DFT results

## Tb3Ni2Tl2P4 (P-3m1)
PBE results
formation energy: -0.92 eV per atom

## Al3As2Sb (P3m1), +1% biaxial strain in the (0001) plane
r2SCAN+D3(BJ) results
hole mass (harmonic mean over directions): 0.304 m_e
energy relative to the unstrained cell: 2.323 meV/atom
mean in-plane stress, positive in tension: 1.525 GPa

## Cu2TiZr (P4mm), +0.5% biaxial strain in the (001) plane
EAM (force field) results
energy relative to the unstrained cell: 0.211 meV/atom
mean in-plane stress, positive in tension: 0.442 GPa

## Bi2MgO5 (Cmcm)
MACE-MPA-0 (machine-learned potential) results
volume: 16.2 Å³ per atom

## NNb (Fm-3m)
TPSS results
remark: doubtful: the pseudopotential, basis or grid may have caused an error
formation energy: -0.91 eV per atom
experiment: NNb (hexagonal): formation enthalpy -56.8 kcal/mol

## NiPd (P-6m2), -0.75% biaxial strain in the (10-10) plane
PBE results
lattice constant c: 4.197 Å
density: 10.29 g/cm³
mean distance to the nearest neighbour: 2.613 Å
shortest distance from Ni to its first shell of neighbours: 2.613 Å
longest distance from Ni to its first shell of neighbours: 2.718 Å
strain normal to the (10-10) plane: 0.853 %

## CuMn2Ni (R3m)
SCAN results
density of states within about 0.2 eV of the Fermi level: 1.172 states/eV per atom
mean Fermi velocity: 2.478 10⁵ m/s

## CrTa (Cmmm), on the lattice of GaTa
MACE-MPA-0 (machine-learned potential) results
lowest optical phonon at the zone centre (negative if imaginary): 50.65 cm⁻¹

## hexagonal CdTe (P63mc)
HSE06 results
calculated smallest direct gap: 1.636 eV
experiment: CdTe (P63mc): band gap 1.47 eV (film, UV-Vis absorption)

## PtSSe, atomically thin sheet, +3% biaxial strain in its plane
PET-OMat-S (machine-learned potential) results
energy relative to the unstrained cell: 18.58 meV/atom
mean in-plane stress, positive in tension: 2.437 N/m

## Pd3Ni5 (P2/m)
PBEsol results
volume: 12.1 Å³ per atom

## BaGe (Cmcm)
LDA results
density of states within about 0.2 eV of the Fermi level: 0.312 states/eV per atom